Ca<sub>2</sub>Nb<sub>2</sub>O<sub>7</sub> (space group P-31m) was studied in r2SCAN meta-GGA, where its shear elastic modulus equals 24 GPa and its modulus of elasticity equals 66 GPa.
Within r2SCAN meta-GGA, Ru8Rh (space group I4/mmm) is found to have a shear elastic modulus of 199 GPa and a modulus of elasticity of 498 GPa.
Sc3Ga4 (space group Immm) was studied in r2SCAN+rVV10, where its shear elastic modulus equals 58 GPa and its modulus of elasticity equals 141 GPa.
Ta<sub>5</sub>W<sub>2</sub> (space group I4/mmm) was studied in r2SCAN meta-GGA, where its shear elastic modulus equals 57 GPa and its modulus of elasticity equals 159 GPa.
Ba<sub>2</sub>TiOF<sub>6</sub> (space group C2/m) was studied in r2SCAN+U+rVV10, where its shear elastic modulus equals 23 GPa and its modulus of elasticity equals 61 GPa.
YPd2Al (space group P63/mmc) was studied in r2SCAN meta-GGA, where its shear elastic modulus equals 39 GPa and its modulus of elasticity equals 105 GPa.
Fe<sub>3</sub>Co (space group P4/mmm) was studied in r2SCAN meta-GGA, where its shear elastic modulus equals 108 GPa and its modulus of elasticity equals 273 GPa.
Within r2SCAN meta-GGA, Zr<sub>6</sub>P<sub>2</sub>N (space group C2/m) is found to have a shear elastic modulus of 80 GPa and a modulus of elasticity of 204 GPa.
Within r2SCAN meta-GGA, Mn<sub>3</sub>Co<sub>4</sub>Ga (space group P4/mmm) is found to have a shear elastic modulus of 116 GPa and a modulus of elasticity of 292 GPa.
TiTeS (space group P2<sub>1</sub>/m) was studied in r2SCAN+D4, where its shear elastic modulus equals 16 GPa and its modulus of elasticity equals 40 GPa.
CaRuRhSi<sub>2</sub> (space group I-4m2) was studied in r2SCAN meta-GGA, where its shear elastic modulus equals 78.7 GPa and its modulus of elasticity equals 196 GPa.
Within r2SCAN+U, Cu(IO<sub>3</sub>)<sub>2</sub> (space group P2<sub>1</sub>) is found to have a shear elastic modulus of 21 GPa and a modulus of elasticity of 52 GPa.
LaPtI (space group P2<sub>1</sub>3) was studied in r2SCAN meta-GGA, where its shear elastic modulus equals 10 GPa and its modulus of elasticity equals 28 GPa.
Within r2SCAN+rVV10, La<sub>4</sub>SnBi<sub>2</sub> (space group I-42d) is found to have a shear elastic modulus of 27 GPa and a modulus of elasticity of 69 GPa.
Within r2SCAN meta-GGA, eta2-CuAl is found to have a shear elastic modulus of 79 GPa and a modulus of elasticity of 196 GPa. Measurements on CuAl (C2/m) find a Young's modulus of 155 GPa.
MoPd<sub>7</sub> (space group Fm-3m) was studied in r2SCAN meta-GGA, where its shear elastic modulus equals 68 GPa and its modulus of elasticity equals 183 GPa.
Ba<sub>2</sub>CrNbO<sub>6</sub> (space group R-3m) was studied in r2SCAN meta-GGA, where its shear elastic modulus equals 63 GPa and its modulus of elasticity equals 163 GPa.
Within r2SCAN meta-GGA, Ga<sub>2</sub>MoO<sub>6</sub> (space group P4<sub>2</sub>/mnm) is found to have a shear elastic modulus of 104 GPa and a modulus of elasticity of 269 GPa.
La2NiTiO6 (space group P21/m) was studied in r2SCAN+U, where its shear elastic modulus equals 82 GPa and its modulus of elasticity equals 210 GPa.
RuRh<sub>4</sub> (space group R-3m) was studied in r2SCAN meta-GGA, where its shear elastic modulus equals 174 GPa and its modulus of elasticity equals 436 GPa.
Within r2SCAN meta-GGA, Mg<sub>2</sub>Cd<sub>3</sub>TeS<sub>4</sub> (space group I-4m2) is found to have a shear elastic modulus of 17 GPa and a modulus of elasticity of 46 GPa.
Within r2SCAN meta-GGA, SrFeN<sub>2</sub> (space group P-1) is found to have a shear elastic modulus of 26 GPa and a modulus of elasticity of 70 GPa.
Within r2SCAN meta-GGA, MgHg<sub>2</sub>Se<sub>3</sub> (space group Imm2) is found to have a shear elastic modulus of 15 GPa and a modulus of elasticity of 40 GPa.
Within r2SCAN meta-GGA, CdMoTeO6 (space group P-421m) is found to have a shear elastic modulus of 21 GPa and a modulus of elasticity of 57 GPa.
Within r2SCAN+D4, SiSeS (space group P21/c) is found to have a shear elastic modulus of 11 GPa and a modulus of elasticity of 27 GPa.
TiSn<sub>3</sub>O<sub>8</sub> (space group Immm) was studied in r2SCAN+rVV10, where its shear elastic modulus equals 101 GPa and its modulus of elasticity equals 262 GPa.
Nb<sub>5</sub>W<sub>3</sub> (space group P4/mmm) was studied in r2SCAN meta-GGA, where its shear elastic modulus equals 52 GPa and its modulus of elasticity equals 144 GPa.
RaAl(BO<sub>3</sub>)F<sub>2</sub> (space group P-62c) was studied in r2SCAN meta-GGA, where its shear elastic modulus equals 39 GPa and its modulus of elasticity equals 101 GPa.
Within r2SCAN meta-GGA, α-TiO (space group C2/m) is found to have a shear elastic modulus of 122 GPa and a modulus of elasticity of 305 GPa.
Within r2SCAN meta-GGA, InGa<sub>7</sub>As<sub>8</sub> (space group F-43m) is found to have a shear elastic modulus of 44 GPa and a modulus of elasticity of 109 GPa.
Within r2SCAN meta-GGA, PrZnGa3 (space group I4mm) is found to have a shear elastic modulus of 35 GPa and a modulus of elasticity of 92 GPa.
TaGaAl2 (space group I4/mmm) was studied in r2SCAN meta-GGA, where its shear elastic modulus equals 111 GPa and its modulus of elasticity equals 265 GPa.